Calculated properties

A neutral S vacancy defect in trigonal Ga4Te2SeS [P3m1] (32-atom supercell, referenced to the pure elements) was studied in PBE+D3(BJ), where its formation energy equals 3.39 eV.
A (100) slab of orthorhombic magnesium silicon nitride (film 13.3 angstroms in thickness) was studied in HSE06@PBE, where its calculated smallest direct gap equals 3.564 eV. When MgSiN2 (Pna21) is measured, the smallest direct gap is 6.35 eV (film, optical transmittance).
A (110) slab of cubic NiCuSi [F-43m] (film 3.8 angstroms in thickness) was studied in revPBE, where its work function equals 4.15 eV.
Within LDA, a (001) slab of elemental silicon (H-terminated 5.4 Å slab) (remark: doubtful: it includes the strain energy of another functional's geometry) is found to have a surface energy relative to the bulk and H2 molecules of 0.332 J/m².
Within HSE06@PBE, triclinic Hf3ZrO8 [P1] is found to have a calculated widest gap near the Fermi level of 5.809 eV and a calculated gap between filled and empty levels of 5.809 eV.
tetragonal In2GaSb3 [I-4m2] was studied in PBEsol+D3(BJ) (remark: doubtful: it includes the strain energy of another functional's geometry), where its formation energy equals 0.00 eV/atom.
Within PET-OMAD-S (machine-learned potential), the (10-10) surface of PtSeTe [P-3m1] (6.8 Å film) is found to have a surface energy of 0.53 J/m2.
The (11-20) surface of CuPt-ordered InGaAs2 [R3m] (10.4 Å film) was studied in GGA-PBE (remark: doubtful: it includes the strain energy of another functional's geometry), where its surface energy equals 0.45 J/m2.
A (010) slab of monoclinic Si3Ge [Cc] (H-terminated 10.0 Å slab) was studied in revPBE, where its electron affinity equals 3.84 eV.
A (100) slab of monoclinic AlBP2 [C2/m] (film 17.6 angstroms in thickness) was studied in PBE+D3, where its density of states within about 0.2 eV of the Fermi level equals 0.160 states/eV per atom.
Within GGA-PBE, a (0001) slab of hcp metallic lead (film 11.9 angstroms in thickness) is found to have a work function of 3.77 eV. When Pb (phase not stated) is measured, the work function is 4.25 eV (measured in UHV).
Within LDA, the (001) surface of OsO2 [P42/mnm] (9.6 Å film) is found to have a calculated band gap of 0.00 eV.